Calculated properties

SrPt2Zn (R-3m, #166) | r2SCAN meta-GGA | mean atomic volume 19 Å^3/atom
Ti3NiAl2O (Fd-3m) | r2SCAN meta-GGA | mean atomic volume 13 Å^3/atom; vs experiment: volume 13.16 Å³/atom (diffraction)
HfNiPtIn (F-43m, #216) | r2SCAN meta-GGA | mean atomic volume 17 Å^3/atom
ScMg3Cu4 (P4/mmm) | r2SCAN meta-GGA | mean atomic volume 16 Å^3/atom
BaZn3P3 (Pm-3n, #223) | r2SCAN meta-GGA | mean atomic volume 21 Å^3/atom
Ag3NpBr8 (R-3m) | r2SCAN+rVV10 | mean atomic volume 29 Å^3/atom
Ca2NiRh3Sn4 (P-4m2, #115) | r2SCAN meta-GGA | mean atomic volume 21 Å^3/atom
K2MoO3S (C2/m, #12) | r2SCAN meta-GGA | mean atomic volume 20 Å^3/atom
YMo2B6 (Immm) | r2SCAN meta-GGA | mean atomic volume 10 Å^3/atom
La5Al2Sn5 (C2/m, #12) | r2SCAN meta-GGA | mean atomic volume 30 Å^3/atom
Sc3C2 (R-3c) | r2SCAN meta-GGA | mean atomic volume 15 Å^3/atom
Li4Co3Ti3Sn2O16 (Cm) | r2SCAN+U | mean atomic volume 10 Å^3/atom